Calculated properties

Formula & Symmetry & System & Theory & Result & lab value \\
\hline
Sc$_2$FeGa & P4/mmm, tetragonal & - & r2SCAN + spin-orbit coupling & μ$_{orb}$ of Fe (spins ∥ c) 0.052 μ_B; Fe orbital magnetic moment (spin quantization axis along a) 0.058 μ_B & - \\
NbRuPtZn & I$\bar{4}$m2, tetragonal & - & r²SCAN & Zn NQCC (absolute value) 0.191 MHz; highest pure quadrupole resonance frequency of zinc 0.057 MHz & - \\
Ir$_2$AuIn$_4$ & R$\bar{3}$m, rhombohedral & 193Ir Mössbauer spectrum & r²SCAN & electric quadrupole splitting at the iridium nucleus -3.32 mm/s; Ir-site V$_{zz}$ -21.6 ×10²¹ V/m²; asymmetry parameter of the electric field gradient at Ir 0.00 & - \\
Ba$_2$Bi$_2$O$_2$S$_3$ & C2/m, monoclinic & - & r2SCAN+rVV10 and r2SCAN & e⁻ polaron eff. mass 1.0 m_0 & - \\
IrZnSr$_{3}$O$_{6}$ & C2/c & - & r²SCAN & Ir-site V$_{zz}$ -22.1 ×10²¹ V/m²; asymmetry parameter of the electric field gradient at Ir 0.54 & - \\
MgGa$_2$TiO$_6$ & R3, rhombohedral & - & r²SCAN & polaron-renormalised hole mass 12 m_0 & - \\
Ag2SeO3 & P21/c & - & GW (G₀W₀@r2SCAN) & calculated minimum direct band gap 3.92 eV; calculated band gap with SOC 3.83 eV; calculated direct band gap with SOC 3.89 eV & band gap 3.72 eV (powder, diffuse reflectance) \\
Ag$_2$SnTeS$_2$ & Imm2, orthorhombic & N$_\text{S}$ defect & HSE06 & charge-state transition level (0/-1) referenced to the VBM 0.35 eV; charge-state transition level (0/-1) under the CBM 0.59 eV & - \\